Computed values

crystal & symmetry & system & theory & remark & volume [Å³ per atom] & experiment \\
\hline
HfZrNi$_{2}$Si$_{2}$Ge$_{2}$ & Pm & periodic 2/2 multilayer & HSE06 & - & 15 & - \\
CaCdGa$_{3}$ & I$\bar{4}$m2 & - & r²SCAN & - & 21 & - \\
HfZrGe$_{4}$ & C2/m & periodic 2/2 multilayer & PET-MAD-S 1.6 (machine-learned potential) & - & 18 & - \\
NbVTe$_{4}$ & P$\bar{3}$m1 & periodic 1/1 multilayer & rev-vdW-DF2 & - & 26 & - \\
Ni$_{5}$CuIn$_{2}$ & R$\bar{3}$m & - & r²SCAN & - & 13 & - \\
Heusler TiCo$_{2}$Si & - & - & r²SCAN & - & 12 & - \\
HgRu2P & Cmcm & - & r²SCAN & - & 16 & - \\
antiperovskite Ca$_{3}$SnO & Pm$\bar{3}$m & - & SOGGA & - & 22 & volume = 22.59 Å³/atom (diffraction) \\
CuAgIn$_{2}$Te$_{4}$ & Pm & periodic 1/1 multilayer & PET-OMat-S (machine-learned potential) & - & 33 & - \\
LaGaSe$_{2}$ & Pmn2$_{1}$ & - & r²SCAN & - & 25 & - \\
SnGeO$_{4}$ & I$\bar{4}$m2 & periodic 1/1 multilayer & PBEsol & - & 12 & - \\
MgZnS2 & P3m1 & 1 + 1 superlattice & PBEsol & - & 21 & - \\
Cu$_{2}$PdAuSn$_{2}$ & I4mm & periodic 1/1 multilayer & r²SCAN & - & 17 & - \\
IrGa$_{2}$ & C2/m & - & r²SCAN & - & 15 & IrGa2 (Cmcm): volume = 15.32 Å³/atom (diffraction) \\
SnGeS$_{4}$ & I$\bar{4}$ & periodic 1/1 multilayer & PBEsol & - & 25 & - \\
Co2TeSeS2 & Pm & 1 + 1 superlattice & r²SCAN & doubtful: the cells may be in different spin or electronic states, so their differences needn't come from the stated change & 17 & - \\
Ca2Rh2SiGeN2 & P21/m & 2 + 2 superlattice & HISS & - & 16 & - \\
NbPd$_{4}$ & I4/m & - & BEEF-vdW & - & 16 & - \\
KNaCu$_{2}$TeSe & P3m1 & periodic 1/1 multilayer & PBEsol & - & 24 & - \\
AgGaSe$_{2}$ & P$\bar{4}$m2 & - & PBEsol & - & 24 & AgGaSe2 (I-42d): volume = 24.26 Å³/atom (diffraction) \\
Cu$_{6}$InSn & P4/nmm & periodic 2/2 multilayer & PET-OMAD-S (machine-learned potential) & - & 14 & - \\
LuHfMnNi$_{2}$ & Pmmn & periodic 2/2 multilayer & N12 & doubtful: it relaxed to a cell whose proportions differ from the given one's by over 8% & 16 & - \\
Y$_{2}$Pt$_{4}$PbGe & P$\bar{6}$m2 & periodic 2/2 multilayer & r²SCAN & - & 20 & - \\
LaZrCo$_{2}$Ge$_{2}$ & P$\bar{3}$m1 & - & PBEsol & - & 18 & - \\